Computed values

formula  space group  case  method  remark  result  experimental value
CaZn$_{3}$O$_{4}$  Amm2  -  DFT-PBEsol  -  softest optical mode frequency at q = 0 (negative if unstable) 50.09 cm-1  -
ordered Ba0.5Sr0.5HfO3  Pmm2  -  MACE-MPA-0 (machine-learned potential)  -  formation enthalpy -3.52 eV per atom  -
Co$_{2}$NiCu$_{2}$  R3m  -  MACE-MPA-0 (machine-learned potential)  -  softest optical mode frequency at q = 0 (negative if unstable) 77.21 cm-1  -
Mg$_{5}$Zn$_{2}$O$_{7}$  Immm  -  rSCAN  -  effective mass of electrons 0.35 m_e  -
In$_{2}$Ga$_{3}$NAs$_{4}$  R3m  -  DFT-PBEsol  -  V/N 22.2 Å³ per atom  -
Ba$_{2}$YInSe$_{5}$  Cmc2$_{1}$  +0.5% biaxial strain parallel to (001)  GLLB-SC  -  computed minimum direct band gap 2.355 eV  unstrained Ba2YInSe5 (Cmc21): band gap 2.31 eV (powder, diffuse reflectance)
CsK$_{3}$Se$_{6}$  Cm  -  DFT-PBEsol  -  effective mass of electrons 0.53 m_e  -
Ge$_{2}$N$_{2}$O  Cmc2$_{1}$  uniaxial ε_[001] = +2.4%, ε$_{⊥}$ = 0  PBE+D3  doubtful  hole effective mass (harmonic mean over directions) 1.491 m_e  -
Se  P3$_{1}$21  +2.4% [0001]/[11-20] shear strain  HSE06@PBE  -  computed E$_{g}$ 0.93 eV  unstrained Se (grey (trigonal), P3121): band gap 1.8 eV
TiMo$_{7}$  C2/m  -  DFT-r2SCAN  -  smallest first-neighbour distance of molybdenum 2.706 Å; maximum first-shell bond length around molybdenum 2.753 Å  -
MgZn$_{3}$O$_{4}$  P-4m2  uniaxial ε_[110] = +4.5%, ε$_{⊥}$ = 0  DFT-PBEsol  -  softest optical mode frequency at q = 0 (negative if unstable) 104.4 cm-1  -
hexagonal Co2Ge  P63/mmc  at 2 GPa  DFT-PBEsol  -  computed E$_{g}$ 0.00 eV  Co2Ge (hexagonal, P63/mmc) at ambient pressure: band gap 0 eV (metallic, no gap)